{"compound": "LiBF4", "space_group": "I-4", "experiment": "LiBF4 (P3121): volume = 12.67 Å³/atom (200 K, diffraction)", "method": "r²SCAN", "V/N [A^3/atom]": 15}